Calculated properties

According to r2SCAN0+SOC, InGaAl₄N₃P₃ in No. 8 (under uniaxial strain of +3% in the [100] direction) has a calculated band gap of 1.70 eV.
At the DFT-HSE06 level, MgO2 in Pa-3 (-2% biaxial strain in the (001) plane) shows a calculated band gap of 6.23 eV. In experiments on MgO2 (Pa-3), the optical gap is 4.41 eV (nanostructure, UV-Vis absorption).
According to PBE0, Al₂SnI₆ in No. 146 has a calculated band gap of 3.48 eV.
According to DFT-HSE06, Li2TlAlSe4 in I-4 (-3% biaxial strain in the (001) plane) has a calculated band gap of 2.30 eV.
At the DFT (LDA) level, Ti₃NbIn₂ in No. 123 (at a pressure of 10 GPa) shows a calculated band gap of 0.00 eV.
According to DFT-HSE06, Hf₃W₂ in No. 166 has a calculated band gap of 0.00 eV.
At the DFT (LDA) level, CuRhO2 in C2/m shows a calculated band gap of 0.71 eV. In the lab, CuRhO2 (3-layer polytype, R-3m) shows a band gap of 1.9 eV (powder, absorption edge in diffuse reflectance).
At the DFT-HSE06 level, SrIrFeGe₂ in No. 119 shows a calculated band gap of 0.00 eV.
At the DFT-r2SCAN level, Eu₂O₂Se in No. 164 (under uniaxial strain of -2% in the [11-20] direction) shows a calculated band gap of 0.00 eV.
According to DFT-r2SCAN, Ba5Se4Te in I4/m (on the lattice of Sr5Se4Te) (remark: doubtful: two programs disagree under PBEsol) has a calculated band gap of 1.84 eV.
At the SCAN+rVV10 level, MgTiIrTl in No. 216 shows a calculated band gap of 0.94 eV.
At the HISS+SOC level, ZrPt₂SSe₅ in No. 156 (under uniaxial strain of +1.5% in the [0001] direction) (remark: doubtful) shows a calculated band gap of 0.26 eV.
According to DD-PBE0, CsInS₂ in No. 166 has a calculated band gap of 3.09 eV.
At the revM06 level, BaSb₂O₄ in No. 166 shows a calculated band gap of 4.38 eV.
At the DFT-r2SCAN level, TaPtGa in F-43m (-1% uniaxial strain along [110]) shows a calculated band gap of 1.15 eV.
According to DFT-r2SCAN, Rh₂CuV in No. 225 has a calculated band gap of 0.00 eV.
At the HSE12 level, Zr₃BN in No. 155 shows a calculated band gap of 0.00 eV.
At the DFT-HSE06 level, Na3LiCu4S4 in C2/m shows a calculated band gap of 1.58 eV.
At the DFT-HSE06 level, BaBi₂ZrO₆ in No. 148 (at a pressure of 1.5 GPa) shows a calculated band gap of 3.82 eV.
According to HISS, ZrVBr₆ in No. 162 (at a pressure of 3 GPa) has a calculated band gap of 2.93 eV.
According to r2SCAN+rVV10, Co₂Ni₄AlGe₅ in No. 139 has a calculated band gap of 0.00 eV.
According to DFT-HSE06, Ag₂HgGeS₂Se₂ in No. 42 has a calculated band gap of 0.86 eV.
At the DFT-HSE06 level, CdZn2Te3 in P31m shows a calculated band gap of 1.86 eV.
At the DFT-r2SCAN level, LiInTe2 in P-3m1 shows a calculated band gap of 0.52 eV. In the lab, LiInTe2 (tetragonal, I-42d) shows a band gap of 1.5 eV (direct).